[HSE06 hybrid DFT] SSeSnZn (#186), with the lattice vectors of HgZnSSe: calculated minimum direct energy gap = 1.595 eV
[optB88-vdW] Ba2O6ScTa (#123): calculated minimum direct energy gap = 1.245 eV [lab value: Ba2O6ScTa (Fm-3m): band gap = 4.66 eV (powder, diffuse reflectance)]
[evGW0@PBEsol] C9H7N5 (#2), P = 4.5 GPa: calculated minimum direct energy gap = 5.788 eV
[GW (G0W0 from HSE06)] NaScTe2 (#194): calculated minimum direct energy gap = 2.610 eV
[HSE06 hybrid DFT] Hg2MgTe5Zn2 (#160): calculated minimum direct energy gap = 1.029 eV
[TM] Cl6Mg2Pb (#162), -1.5% biaxial strain parallel to (0001): calculated minimum direct energy gap = 4.402 eV
[HSE06 hybrid DFT] Ba2Se3Sr2Te (#139), P = 6 GPa: calculated minimum direct energy gap = 2.297 eV
[SOGGA11] B2NP (Pmn21) (remark: doubtful: the gap is so narrow that the bands may be crossed or inverted): calculated minimum direct energy gap = 0.623 eV
[vdW-DF2] As2BaO11Ta2 (#166), +4.5% shear, axes [1-100] and [11-20]: calculated minimum direct energy gap = 2.850 eV
[mBJ] Ca2O6SnTi (#225), with the lattice vectors of Pb2TiSnO6: calculated minimum direct energy gap = 3.927 eV
[HSE06 hybrid DFT] AgAuCs6Se2 (#187): calculated minimum direct energy gap = 2.263 eV
[r2SCAN+D3(BJ)] TaMoReSe6 (Cm), +1.5% shear strain between [001] and [010]: calculated minimum direct energy gap = 1.042 eV
[r2SCAN meta-GGA] Cs2I6RbTl3 (#12): calculated minimum direct energy gap = 3.465 eV
[r2SCAN+D3(BJ)] HfS4Se4Ti2Zr (#12) (remark: doubtful: the gap is so narrow that the bands may be crossed or inverted): calculated minimum direct energy gap = 0.049 eV
[RS-DDH] O (#12): calculated minimum direct energy gap = 2.960 eV
[rSCAN] Al6P4SbAs (C222): calculated minimum direct energy gap = 1.482 eV
[evGW@r2SCAN] C6H8Al2O4 (#2), uniaxial [001] strain of +2%, laterally clamped: calculated minimum direct energy gap = 6.317 eV
[r2SCAN meta-GGA] Ag2Cl6NaSc (#146), P = 6 GPa: calculated minimum direct energy gap = 3.312 eV
[HSE06 hybrid DFT] O7Sb2Zn2 (#12), uniaxially strained by +1.2% along [001]: calculated minimum direct energy gap = 3.602 eV, hole effective mass (harmonic mean over directions) = 2.844 m_0, strain energy E_s = 0.205 meV atom⁻¹, uniaxial stress σ (positive in tension) = 0.468 GPa
[BLYP+D3(BJ)] Ga4Al3Sb3As4 (Imm2): calculated minimum direct energy gap = 0.371 eV
[DFT-LDA] K2SnI6 (P4/mnc): calculated minimum direct energy gap = 0.557 eV
[B1WC] Ge3N4O2Si (#1), +1.5% biaxial strain parallel to (001): calculated minimum direct energy gap = 4.651 eV
[HSE06 hybrid DFT] Al6NP4As (P3m1), at 4 GPa: calculated minimum direct energy gap = 1.079 eV, median energy of optical excitations = 6.114 eV
[r2SCAN meta-GGA] Ba3Sr2ZnO6 (C2): calculated minimum direct energy gap = 3.299 eV